DFT results

compound & space group & system & functional & remark & result & experiment \\
\hline
FePSe & P2$_{1}$/c & - & B1WC & - & theoretical E$_{g}$ (direct) 1.618 eV & - \\
Mg6Te5Se & C2/m & +2.4% shear strain between [001] and [010] & M05 & - & theoretical E$_{g}$ (direct) 2.052 eV & - \\
wurtzstannite copper zinc silicon selenide & - & - & HSE06 hybrid DFT & - & theoretical E$_{g}$ (direct) 1.722 eV & smallest direct gap 2.35 eV (wurtz-stannite, 300 K) \\
LiBiO$_{2}$ & P6$_{3}$/mmc & - & N12-SX & - & theoretical E$_{g}$ (direct) 3.482 eV; median ħω of optical transitions 6.760 eV & - \\
c-trizirconium tetranitride & I$\bar{4}$3d & - & HSE06@PBE & - & theoretical E$_{g}$ (direct) 1.822 eV & band gap 1.6 eV (cubic (c-Zr3N4)) \\
InGa3P2Sb2 & Cmm2 & -1.5% uniaxial strain along [100] & B3PW91 & - & theoretical E$_{g}$ (direct) 0.756 eV & - \\
ZnPtF$_{6}$ & P$\bar{3}$1c & - & HSE06 hybrid DFT & - & theoretical E$_{g}$ (direct) 4.338 eV & - \\
Ca$_{5}$N$_{2}$SeS & Cm & - & RS-DDH & - & theoretical E$_{g}$ (direct) 2.419 eV & - \\
Ag2ZnSiS4 & I-4 & -4.5% biaxial strain in the (001) plane & HSE06 hybrid DFT & - & theoretical E$_{g}$ (direct) 3.027 eV; strain energy per atom 20.21 meV per atom; half-trace of the in-plane stress tensor (compression negative) -3.360 GPa & unstrained Ag2ZnSiS4 (Pc): optical gap 3.28 eV (at an unstated temperature, by diffuse reflectance spectroscopy) \\
In4AlP3Sb2 & I-4m2 & - & HSE06 hybrid DFT & - & theoretical E$_{g}$ (direct) 0.927 eV & - \\
BaCa$_{2}$NP & P4/mmm & pressurized to 1.5 GPa & HSE06 hybrid DFT & - & theoretical E$_{g}$ (direct) 0.481 eV & - \\
monogermane & C2/c & - & rev-vdW-DF2 & - & theoretical E$_{g}$ (direct) 1.670 eV & - \\
C$_{5}$H$_{6}$N$_{2}$S$_{5}$ & P$\bar{1}$ & - & r2SCAN+D3(BJ)-ATM & - & theoretical E$_{g}$ (direct) 1.137 eV & - \\
W$_{2}$Mo$_{2}$Se$_{3}$Te$_{5}$ & Cm & - & DFT-LDA & - & theoretical E$_{g}$ (direct) 1.007 eV & - \\
InGaS2Se & Cm & - & HSE06 hybrid DFT & - & theoretical E$_{g}$ (direct) 1.491 eV; hole effective mass (harmonic mean over directions) 0.864 m_0 & - \\
In$_{2}$AlPAs$_{2}$ & Pm & using the In$_{2}$GaPAs$_{2}$ cell parameters & HSE06 hybrid DFT & - & theoretical E$_{g}$ (direct) 1.231 eV; median ħω of optical transitions 4.694 eV & - \\
CuCNS & P63mc & -2.4% uniaxial strain along [1-100] & GW (G0W0@PBE) & - & theoretical E$_{g}$ (direct) 3.195 eV & CuCNS (rhombohedral beta-CuCNS, R3m): smallest direct gap 3.84 eV (film, UV-vis absorption) \\
YVIr$_{2}$Sb$_{2}$ & Pmn2$_{1}$ & - & r2SCAN0 & - & theoretical E$_{g}$ (direct) 2.471 eV & - \\
C$_{10}$H$_{18}$ & P2$_{1}$/c & pressurized to 0.5 GPa & HSE06+D3 & - & theoretical E$_{g}$ (direct) 7.636 eV & - \\
Cd$_{4}$HfGeO$_{8}$ & C2/m & - & HSE06 hybrid DFT & - & theoretical E$_{g}$ (direct) 2.393 eV & - \\
GeSbF$_{5}$ & P1 & - & vdW-DF-C09 & - & theoretical E$_{g}$ (direct) 4.269 eV & - \\
TiSnS$_{4}$ & P2/m & - & HSE06 hybrid DFT & doubtful & theoretical E$_{g}$ (direct) 1.257 eV & - \\
Ti$_{2}$N$_{2}$O & C2/m & - & HSE06 hybrid DFT & - & theoretical E$_{g}$ (direct) 2.477 eV & - \\
CsLiTeBr$_{4}$Cl$_{2}$ & C2 & pressurized to 2 GPa & GW (G0W0@r2SCAN) & - & theoretical E$_{g}$ (direct) 4.361 eV & - \\